DFT results

BaMg4Ge2Si [P4/mmm, no. 123] | AM05 | D(E) averaged from about 0.4 eV below to about 0.4 eV above E_F 0.184 states/eV per atom
Mg2AuSn [P4/mmm, no. 123] | hybrid DFT (HSE06) (remark: doubtful) | D(E) averaged from about 0.2 eV below to about 0.2 eV above E_F 0.303 states/eV per atom
AuAlClBr3 [P1, no. 1] | PET-OMAD-S+D3(BJ) (machine-learned potential) | G_Hill 6.05 GPa | Young's modulus (Voigt–Reuss–Hill average) 15.68 GPa | Poisson's ratio (Voigt–Reuss–Hill average) 0.297
SrHf2N3 [C2/m, no. 12], point defect Cl(N) (4-fold site), 1 in 15 | r2SCAN+SOC (remark: doubtful: it includes the strain energy of another functional's geometry) | energy of substitution 3.13 eV
ordered Sn0.5Si2Ge1.5C [Cm, no. 8] | optB88-vdW | D(E) averaged from about 0.4 eV below to about 0.4 eV above E_F 0.155 states/eV per atom
ordered Zr0.5Ti0.5Ge0.5Si1.5 [C2221, no. 20] | DFT (PBEsol) | D(E) averaged from about 0.4 eV below to about 0.4 eV above E_F 0.375 states/eV per atom
ScZrZn2 (010) [Cmcm, no. 63], 9.3 Å film | r2SCAN+D3(BJ)-ATM | surface energy 1.80 J/m2
W3Cr2 [P4/mmm], (101) surface, 11.9 Å film | DFT (PBEsol) | D(E) averaged from about 0.2 eV below to about 0.2 eV above E_F 0.794 states/eV per atom | spin polarization ratio near the Fermi energy 1.05 % | highest spin magnetic moment among all atomic sites 2.080 μB
Sr3Ca4Zn (110) [P4/mmm, no. 123], 8.2 Å film | DFT-LDA | WF 1.48 eV
BaSr2Ag6 [P6/mmm, no. 191], neutral point defect Ag(i), 27-atom cell | DFT (PBEsol) | D(E) averaged from about 0.4 eV below to about 0.4 eV above E_F 0.392 states/eV per atom
Ba2Au3CuAs4 [C222], Cd substituting for Au (5-fold site), 1 in 9 | DFT (r2SCAN) | unit cell dimension a 6.587 Å | cell length b 6.627 Å | c-axis length 10.43 Å | ⟨d_NN⟩ (dopant site, 5-fold coordination) 2.744 Å | change in average atomic volume 1.029 %
LaCo2Ga5 [Immm], (010) surface, 10.2 Å film | BEEF-vdW | D(E) averaged from about 0.2 eV below to about 0.2 eV above E_F 0.564 states/eV per atom
Pb3TeO4I2 [Amm2, no. 38] | DFT-LDA (remark: doubtful: it includes the strain energy of another functional's geometry) | formation energy -1.36 eV per atom
Ni3Co2Pt [Pm, no. 6] | PET-OMat-S (machine-learned potential) | formation energy -0.02 eV per atom
MoNi4 [I4/m] | OFR2 | atomic volume 11.2 Å³ per atom; vs experimental value: volume 11.66 Å³/atom (diffraction)
NbMo6 (0001) [R-3m, no. 166], 12.7 Å film | PBEsol+DMFT | largest long-lived d-shell local moment in the paramagnetic state 0.205 μB | max. instantaneous d moment 1.833 μB | quasiparticle mass enhancement 1.129
NbTe2, In substituting for Nb in a sheet, 1 in 12 | DFT (PBEsol) | energy of substitution 1.91 eV
Ge2ZrF8 [C2/m, no. 12], point defect O(F) (site 3 of 3), 1 in 32 | DFT (r2SCAN) | M_tot per cell 1 μB | highest spin magnetic moment among all atomic sites 0.203 μB
VW2Si6 [I4/mmm], (110) surface, 4.5 Å film | DFT (PBEsol) | D(E) averaged from about 0.2 eV below to about 0.2 eV above E_F 0.865 states/eV per atom
Mn2Fe (001) [C2/c, no. 15], 5.9 Å film | vdW-DF-cx (remark: doubtful) | WF 4.94 eV
La2PbI2 [R-3m], neutral Pb vacancy, 35-atom cell, from the pure elements | DFT-LDA (remark: doubtful: it includes the strain energy of another functional's geometry) | formation enthalpy 2.82 eV
SnGeSe2, Bi substituting for Se (next to 2 Ge and 1 Sn) in a sheet, 1 in 16 | rVV10 (remark: doubtful: it includes the strain energy of another functional's geometry) | energy of substitution 1.58 eV
InGaAsSb [P3m1], Ti substituting for Ga, 1 in 9 | vdW-DF-C09 (remark: doubtful: it includes the strain energy of another functional's geometry) | energy of substitution 0.83 eV
FePt4 (110) [I4/m, no. 87], 4.3 Å film | DFT (r2SCAN) | WF 5.51 eV